{"compound": "MoSi2-type Ti2Pd", "space_group": "I4/mmm", "system": "-1.5% biaxial strain in the (110) plane", "method": "r²SCAN+rVV10", "density of states within about 0.2 eV of the Fermi level [states/eV per atom]": 0.558, "mean Fermi velocity [10⁵ m/s]": 4.616}
{"compound": "MoRuIrO6", "space_group": "P3m1", "system": "+1% biaxial strain in the (0001) plane", "method": "LDA", "density of states within about 0.2 eV of the Fermi level [states/eV per atom]": 0.300, "spin polarisation near the Fermi level [%]": -9.22, "largest spin moment on one atom [μB]": 1.498}
{"compound": "Sc2Ru3In", "space_group": "Cmmm", "method": "HSE06", "density of states within about 0.2 eV of the Fermi level [states/eV per atom]": 0.560, "shear modulus (Hill average) [GPa]": 78.05, "Young's modulus (Hill average) [GPa]": 202.2, "Poisson's ratio (Hill average)": 0.295, "longitudinal speed of sound in a polycrystal [km/s]": 5.564, "transverse speed of sound in a polycrystal [km/s]": 2.999}
{"compound": "PdSe", "space_group": "P4_2/mmc", "system": "external pressure of 3 GPa", "method": "vdW-DF2", "density of states within about 0.2 eV of the Fermi level [states/eV per atom]": 0.533, "mean Fermi velocity [10⁵ m/s]": 2.303}
{"compound": "NbV2RuN4", "space_group": "P3m1", "method": "AM05", "density of states within about 0.2 eV of the Fermi level [states/eV per atom]": 0.557}
{"compound": "L12 TiPd3", "system": "(001) plane strained biaxially by -2%", "method": "rVV10", "density of states within about 0.2 eV of the Fermi level [states/eV per atom]": 0.655, "mean Fermi velocity [10⁵ m/s]": 1.933, "energy relative to the unstrained cell [meV/atom]": 11.06, "mean in-plane stress, positive in tension [GPa]": -5.645}
{"compound": "Hf2CuGe", "space_group": "P4/mmm", "method": "N12", "density of states within about 0.2 eV of the Fermi level [states/eV per atom]": 0.704, "mean Fermi velocity [10⁵ m/s]": 3.319}
{"compound": "Mo2NbIr", "space_group": "P4_2/mmc", "method": "r²SCAN+SOC", "density of states within about 0.2 eV of the Fermi level [states/eV per atom]": 1.130}
{"compound": "FeAu2Sb", "space_group": "I4/mmm", "method": "HSE06", "remark": "not the ground state", "density of states within about 0.2 eV of the Fermi level [states/eV per atom]": 0.358, "spin polarisation near the Fermi level [%]": -29.50, "largest spin moment on one atom [μB]": 3.518}
{"compound": "NbCoRuSi2", "space_group": "I-4m2", "method": "r²SCAN", "density of states within about 0.2 eV of the Fermi level [states/eV per atom]": 0.527}
{"compound": "Ti2CrN", "space_group": "R-3m", "system": "on the lattice of Zr2CrN", "method": "HSE06", "density of states within about 0.2 eV of the Fermi level [states/eV per atom]": 0.501, "spin polarisation near the Fermi level [%]": 14.01, "largest spin moment on one atom [μB]": 4.510}
{"compound": "ordered Sn0.125Ge0.25Si0.625", "space_group": "P3m1", "method": "PBEsol", "density of states within about 0.2 eV of the Fermi level [states/eV per atom]": 0.138}
{"compound": "Cu4P", "space_group": "I4/m", "method": "PBEsol", "density of states within about 0.2 eV of the Fermi level [states/eV per atom]": 0.293}
{"compound": "Mg4RhCu", "space_group": "I422", "method": "HSEsol", "density of states within about 0.2 eV of the Fermi level [states/eV per atom]": 0.184}
{"compound": "SnSi6C", "space_group": "P3m1", "system": "external pressure of 15 GPa", "method": "PBEsol", "density of states within about 0.2 eV of the Fermi level [states/eV per atom]": 0.260}
{"compound": "ScTiMn4", "space_group": "F-43m", "method": "PBEsol+SOC", "density of states within about 0.2 eV of the Fermi level [states/eV per atom]": 1.256, "largest spin moment on one atom [μB]": 0.438, "largest orbital moment on one atom, in size [μB]": 0.015}
{"compound": "RhCu2Al2", "space_group": "Cm", "method": "HSE06", "density of states within about 0.2 eV of the Fermi level [states/eV per atom]": 0.244}
{"compound": "ZrV3C4", "space_group": "Pm-3m", "method": "HISS+SOC", "density of states within about 0.2 eV of the Fermi level [states/eV per atom]": 0.333}
{"compound": "MgZnSSe", "space_group": "P4/mmm", "method": "WC", "density of states within about 0.2 eV of the Fermi level [states/eV per atom]": 0.147}
{"compound": "Zr6PdSb", "space_group": "Pm-3", "method": "rSCAN", "density of states within about 0.2 eV of the Fermi level [states/eV per atom]": 0.819}
{"compound": "GeSbTe3", "space_group": "P2_1/m", "system": "external pressure of 1 GPa", "method": "rVV10", "remark": "doubtful", "density of states within about 0.2 eV of the Fermi level [states/eV per atom]": 0.628}
{"compound": "Mg2NiAg", "space_group": "Fm-3m", "system": "cell parameters taken from Mg2PtAg", "method": "HSE06", "density of states within about 0.2 eV of the Fermi level [states/eV per atom]": 0.335, "largest spin moment on one atom [μB]": 0.001}
{"compound": "WN", "space_group": "Cm", "method": "MGGAC", "density of states within about 0.2 eV of the Fermi level [states/eV per atom]": 0.111}
{"compound": "CuAuIn2", "space_group": "P4/mmm", "system": "external pressure of 10 GPa", "method": "WC", "density of states within about 0.2 eV of the Fermi level [states/eV per atom]": 0.286}
{"compound": "Zr3Zn", "space_group": "Pmmm", "method": "optB86b-vdW", "density of states within about 0.2 eV of the Fermi level [states/eV per atom]": 0.990}
{"compound": "alpha-Ti", "space_group": "P63/mmc", "system": "+3.6% shear strain between [0001] and [11-20]", "experiment": "unstrained Ti (P63/mmc): plasma energy = 2.52 eV (Drude fit by eye to infrared optical constants)", "method": "PBEsol", "density of states within about 0.2 eV of the Fermi level [states/eV per atom]": 1.146, "mean Fermi velocity [10⁵ m/s]": 2.624, "Drude plasma energy (mean over directions) [eV]": 3.909, "resistivity times mean free path, ρλ (mean over directions) [10⁻¹⁶ Ω m²]": 11.24, "energy relative to the unstrained cell [meV/atom]": 3.232, "shear stress [GPa]": 1.574}
{"compound": "ordered Ta0.5Nb0.5P", "space_group": "Pmm2", "system": "(010) plane strained biaxially by -1.5%", "method": "r²SCAN+rVV10+SOC", "density of states within about 0.2 eV of the Fermi level [states/eV per atom]": 0.090, "energy relative to the unstrained cell [meV/atom]": 7.878, "mean in-plane stress, positive in tension [GPa]": -5.406}
{"compound": "Zr2AuGa", "space_group": "P4/mmm", "method": "LDA", "density of states within about 0.2 eV of the Fermi level [states/eV per atom]": 0.771, "mean Fermi velocity [10⁵ m/s]": 4.184}
{"compound": "Cu2GeS3", "space_group": "Imm2", "system": "uniaxial strain ∥ [010]: -2.25%", "method": "r²SCAN+SOC", "density of states within about 0.2 eV of the Fermi level [states/eV per atom]": 0.071, "energy relative to the unstrained cell [meV/atom]": 3.285, "uniaxial stress, positive in tension [GPa]": -2.537}
{"compound": "Sc3AuIn2", "space_group": "P4/mmm", "method": "HSE06", "remark": "doubtful: it relaxed to a cell whose proportions differ from the given one's by over 8%", "density of states within about 0.2 eV of the Fermi level [states/eV per atom]": 0.388, "shear modulus (Hill average) [GPa]": 36.93, "Young's modulus (Hill average) [GPa]": 96.12, "elastic constant C11 [GPa]": 112.7, "elastic constant C12 [GPa]": 68.07, "elastic constant C13 [GPa]": 67.02}
{"compound": "Ga-III", "space_group": "I4/mmm", "method": "HISS", "density of states within about 0.2 eV of the Fermi level [states/eV per atom]": 0.305, "mean Fermi velocity [10⁵ m/s]": 20.16}
{"compound": "TaTiCo6", "space_group": "P4/mmm", "method": "PBEsol", "density of states within about 0.2 eV of the Fermi level [states/eV per atom]": 1.156, "shear modulus (Hill average) [GPa]": 138.7, "Young's modulus (Hill average) [GPa]": 352.6, "elastic constant C11 [GPa]": 379.6, "elastic constant C12 [GPa]": 197.2, "elastic constant C13 [GPa]": 197.1}